## B2 ZnCu
LDA results
remark: doubtful: it includes the strain energy of another functional's geometry
E − E(CuPt-type): -36.31 meV/atom

## Ta2MoCo9 (R3m)
MACE-MPA-0 (machine-learned potential) results
remark: without LO-TO splitting
highest phonon wavenumber at q = 0 (without LO–TO splitting): 271 1/cm

## Hf₃GeO₈ (P2/m, monoclinic), at p = 3 GPa
PBEsol results
V/N: 11.5 Å³/atom

## W₂N (I4₁/amd, tetragonal)
PW91 results
remark: doubtful: it includes the strain energy of another functional's geometry
E_f: -0.19 eV atom⁻¹
experiment: W2N (Fm-3m): formation enthalpy -17.2 kcal/mol (298 K)

## beta-tin Si
PBE results
mass per unit volume: 3.040 g cm⁻³
mean nearest-neighbour distance: 2.504 angstrom
a-axis length: 4.834 angstrom
cell length c: 2.626 angstrom
average nearest-neighbor distance at the 6-coordinate Si site: 2.545 angstrom
experiment: Si (diamond, Fd-3m): density 2.329 g/cm³ (300 K)

## Si₄C₃Ge (Amm2, orthorhombic), +2% strain along the [001] axis, no transverse cell relaxation
r2SCAN results
calculated band gap: 0.00 eV

## Hg₃CdMgTe₅ (Imm2, orthorhombic)
PBEsol results
G_Hill: 13.22 GPa
aggregate Young's modulus Y (VRH): 35.75 GPa
VRH Poisson's ratio: 0.352
longitudinal sound speed in the polycrystalline material: 2.944 km s⁻¹
shear sound speed (polycrystalline): 1.407 km s⁻¹
Debye temperature (elastic): 145.1 K

## Cu₃Ni₃Sb₂ (Pmm2, orthorhombic)
LDA results
mass per unit volume: 9.864 g cm⁻³
mean nearest-neighbour distance: 2.548 angstrom
a-axis length: 4.233 angstrom
lattice parameter b: 5.317 angstrom
cell length c: 4.564 angstrom
first-shell ⟨d⟩ at the Ni site: 2.609 angstrom

## Al₃Ga₂InN₆ (Cm, monoclinic)
PBE0@PBE results
calculated band gap: 3.79 eV

## InAl6PAs6 (Imm2)
WC results
calculated direct band gap: 1.247 eV

## rutile-type MgF₂, ε_[110] = +1.6%, uniaxial
PBE results
effective mass of electrons: 0.53 m_0

## cristobalite-type GeO₂ (P4₁2₁2, tetragonal), biaxial ε_∥ = +2.4%, (001) plane
LDA results
strain energy per atom: 2.317 meV/atom
average in-plane stress (σ_xx + σ_yy)/2 (tensile > 0): 1.129 GPa

## BiSb₅Se₃Te₆, 2D sheet, uniaxial strain of -1.5% parallel to the shortest primitive vector
PBEsol results
lateral strain ε_lat (in-plane): 0.354 %

## L21 Ni₂MnGe, ε_[001] = -3%, uniaxial
PBEsol results
electronic DOS in a window of about ±0.2 eV centered on the Fermi energy: 0.671 states/eV per atom
average electron speed at the Fermi level: 3.935 10⁵ m/s
spin polarisation near the Fermi level: -25.87 %
largest atomic spin magnetic moment: 3.235 μB
strain energy per atom: 0.242 meV/atom
tension-positive uniaxial stress: -0.357 GPa

## Ti2TaMoSi4 (Pmm2)
SevenNet-l3i5 (machine-learned potential) results
G_Hill: 53.67 GPa
aggregate Young's modulus Y (VRH): 142.8 GPa

## Zr₃GeO₈ (C2/m, monoclinic), at the lattice parameters of Sn₃GeO₈
vdW-DF2 results
effective mass of electrons: 0.57 m_0

## MnS (R-3m)
PBE results
largest atomic spin magnetic moment: 4.458 μB
experiment: MnS (α, Fm-3m): ordered moment 5 μB (for Mn, low temperature, neutron diffraction)

## Ge₃C₂ (Imm2, orthorhombic), at p = 8 GPa
GFN1-xTB (tight binding) results
electronic DOS in a window of about ±0.2 eV centered on the Fermi energy: 0.120 states/eV per atom

## ordered AlP₀.₅As₀.₅ (R3m, rhombohedral), at the lattice parameters of Ga₂PAs
PBEsol results
calculated direct band gap: 2.103 eV

## GeTiO4 (Cmmm), on the lattice of GeSiO4
BLYP results
calculated direct band gap: 1.368 eV

## Mo₂W (P-3m1, trigonal), biaxial ε_∥ = +1%, (0001) plane
optB88-vdW results
V/N: 16.2 Å³/atom

## VNbTa₂O₁₀ (Pm, monoclinic), biaxial ε_∥ = +1%, (100) plane
r2SCAN results
calculated band gap: 1.64 eV

## ordered GaP₀.₅As₀.₅ (R3m, rhombohedral), at the lattice parameters of In₂PAs
PET-OMat-S (machine-learned potential) results
G_Hill: 29.77 GPa
aggregate Young's modulus Y (VRH): 56.59 GPa
elastic modulus C11: 57.41 GPa
elastic modulus C12: -1.84 GPa
elastic modulus C13: -4.38 GPa
elastic modulus C33: 60.84 GPa

## MnTiCl6, sheet
HSEsol results
net spin moment: 0.62 μB/atom

## RbS₂VO₇ (P1, triclinic)
r2SCAN results
net spin moment: 0.18 μB/atom

## CoPdNiSi6 (Imm2), -1.6% uniaxial strain along [010]
PBEsol results
electronic DOS in a window of about ±0.2 eV centered on the Fermi energy: 0.166 states/eV per atom
strain energy per atom: 1.137 meV/atom
tension-positive uniaxial stress: -1.471 GPa

## C15 Zn₂Mg
PBEsol results
E_f: -0.13 eV atom⁻¹
experiment: Zn2Mg (P63/mmc): formation enthalpy -32.7 kJ/mol, or -0.113 eV/atom (298 K, tin solution calorimetry)

## VN (P63/mmc), -2% biaxial strain in the (0001) plane
r2SCAN results
calculated band gap: 0.00 eV
experiment: unstrained VN (NaCl type, Fm-3m): band gap 0 eV (a metal, no gap)

## HfTiO6, sheet
PBEsol results
calculated direct band gap: 2.088 eV

## SnIn₆Au₂ (P-3m1, trigonal), P-3m1 site ordering, fraction of unlike pairs = 17%
r2SCAN results
E_f: -0.20 eV atom⁻¹

## RuCs₂Cl₆ (Fm-3m, cubic)
BLYP results
net spin moment: 0.22 μB/atom

## TiW₃NbN₅ (P3m1, trigonal), at the lattice parameters of NbW₃CrN₅
PW91 results
electronic DOS in a window of about ±0.2 eV centered on the Fermi energy: 0.466 states/eV per atom